Simulation summary

According to DFT-PBE, CaHfO6RuSr (I-4) has an electronic DOS in a window of about ±0.4 eV centered on the Fermi energy of 0.287 states/eV per atom, a spin polarization around the Fermi energy of -75.98 % and a maximum site-projected spin moment of 1.243 μB.
According to DFT-PBE, substitutional ruthenium on the molybdenum site (Ru_Mo) in LiMoN2 (Cm) (with 25% ruthenium and +2% equibiaxial strain parallel to (10-10) in the ordered crystal's frame) has an electronic DOS in a window of about ±0.4 eV centered on the Fermi energy of 0.219 states/eV per atom.
According to DFT-PBE, the (1 0 0) surface plane of GaInP2 (Pmn2_1) (8.1-Å-thick slab) has a surface formation energy of 0.51 J/m².
At the PBE+D3(BJ) level, substitutional chlorine on the sulfur site (Cl_S) (site 1 of 2) in Al2Ga2SSe3 (P3m1) (Cl doping level: 25%) shows a lattice parameter a of 3.700 Å, a cell length c of 31.88 Å, a mean dopant–neighbour distance over the 3 closest atoms of 2.668 Å and a lattice volume change on a per-atom basis of -0.308 %.
At the WC level, a neutral oxygen monovacancy (V_O) (site 2 of 2) in Li2NbO6Ta (R3) (40-atom supercell, referenced to the pure elements) (remark: doubtful: it includes the strain energy of another functional's geometry) shows a defect formation energy of 6.42 eV.
At the DFT-r2SCAN level, Ge substituting for Ga in Ga2S2Te (I41md) (1 in 12) shows a total magnetization of the cell of 1 μB and a maximum site-projected spin moment of 0.186 μB.
According to DFT-PBE, the (11-20) surface plane of Co3Ge2 (P-6m2) (3.9-Å-thick slab) has an electronic DOS in a window of about ±0.2 eV centered on the Fermi energy of 1.264 states/eV per atom, a spin polarization around the Fermi energy of -52.31 % and a maximum site-projected spin moment of 1.261 μB.
According to AM05, cubic AlLaO3 has a computed bandgap of 3.45 eV. In experiments on AlLaO3 (rhombohedral perovskite, R-3c), the band gap is 5.5 eV (single crystal, 300 K, VUV optical absorption).
According to DFT-PBEsol, the (1 0 0) surface plane of AgAl5 (C2/m) (21.2-Å-thick slab) has an E_vac − EF of 4.08 eV.
At the DFT (LDA) level, HfSSe (P3m1) shows a conduction-band effective mass of 0.46 m_e.
According to PET-OMAD-S (machine-learned potential), the (110) surface of chalcopyrite CuGaSe2 (I-42d) (6.0 Å film) has a surface formation energy of 0.35 J/m².
According to PET-OMat-S (machine-learned potential), the neutral selenium self-interstitial (Se_i) in MnSe (R-3m) (28-atom supercell, Se-rich conditions) has a defect formation energy of 1.93 eV.
At the DFT-PBEsol level, the (11-20) surface plane of CdMgO3Zn (P3m1) (5.0-Å-thick slab) shows an average distance from each atom to its closest neighbor of 1.932 Å, a geometric slab thickness excluding atomic radii of 3.654 Å and a shortest interatomic distance d_min of 1.844 Å.
At the DFT-HSE06 level, the (0 0 1) surface plane of GeO4Ti (P-42_1m) (17.6-Å-thick slab) shows an ionization energy of 6.86 eV.
At the DFT-PBE level, Li4CuFeCl8 (C2/m) shows an electronic DOS in a window of about ±0.4 eV centered on the Fermi energy of 0.291 states/eV per atom, a spin polarization around the Fermi energy of -47.56 % and a maximum site-projected spin moment of 3.813 μB.
At the DFT-PBEsol level, N2NbTa (P-6) shows a lattice parameter a of 5.190 Å and a cell length c of 5.785 Å.